GGA-PBEsol run on NaBiGe2O6 (space group R3, #146), compare: mixture finished: V_0 (PBEsol) = 10.70 Å³ per atom, PBEsol formation energy = -1.573 eV per atom
GGA-PBEsol run on LiOCN (space group R3m, #160), compare: mixture finished: V_0 (PBEsol) = 10.76 Å³ per atom, PBEsol formation energy = -0.999 eV per atom
GGA-PBEsol run on cubic Laves phase YCo2 (space group Fd-3m), compare: mixture finished: V_0 (PBEsol) = 14.61 Å³ per atom, PBEsol formation energy = -0.193 eV per atom, maximum atomic moment m_max at the PBEsol level = 1.04 μ_B; vs lab value: volume = 15.65 Å³/atom (diffraction)
GGA-PBEsol run on Cd2Pt2O7 (space group Fd-3m), compare: mixture finished: V_0 (PBEsol) = 11.66 Å³ per atom, PBEsol formation energy = -0.795 eV per atom
GGA-PBEsol run on CaPt(CN)2 (space group Amm2), compare: mixture finished: V_0 (PBEsol) = 17.82 Å³ per atom, PBEsol formation energy = -0.309 eV per atom
GGA-PBEsol run on Li4Pd (space group I4/m, #87), compare: elements finished: V_0 (PBEsol) = 15.04 Å³ per atom, PBEsol formation energy = -0.207 eV per atom
GGA-PBEsol run on LiO3 (space group Imm2, #44), compare: mixture finished: V_0 (PBEsol) = 9.52 Å³ per atom, PBEsol formation energy = -0.699 eV per atom, maximum atomic moment m_max at the PBEsol level = 0.18 μ_B; vs lab value: volume = 9.78 Å³/atom (diffraction)
GGA-PBEsol run on double perovskite LiBa2OsO6, compare: elements finished: V_0 (PBEsol) = 12.92 Å³ per atom, PBEsol formation energy = -2.153 eV per atom, maximum atomic moment m_max at the PBEsol level = 0.11 μ_B; vs lab value: volume = 13.31 Å³/atom (diffraction)
GGA-PBEsol run on Pr5Pt3Au (space group P6_3/mcm, #193), compare: mixture (remark: 4f levels left out) finished: V_0 (PBEsol) = 25.18 Å³ per atom, PBEsol formation energy = -0.738 eV per atom
GGA-PBEsol run on Zn(OH)2·2H2O (space group C2, #5), compare: mixture finished: V_0 (PBEsol) = 7.85 Å³ per atom, PBEsol formation energy = -1.150 eV per atom
GGA-PBEsol run on pyrochlore Y2Ti2O7 (space group Fd-3m), compare: structure finished: V_0 (PBEsol) = 11.53 Å³ per atom, PBEsol formation energy = -3.427 eV per atom; vs lab value: volume = 11.70 Å³/atom (293 K, diffraction), formation enthalpy = -3870 kJ/mol, or -3.65 eV/atom (powder, 298.15 K, oxide melt solution calorimetry)
GGA-PBEsol run on Ca2SbF4 (space group P-3m1), compare: mixture finished: V_0 (PBEsol) = 16.40 Å³ per atom, PBEsol formation energy = -3.340 eV per atom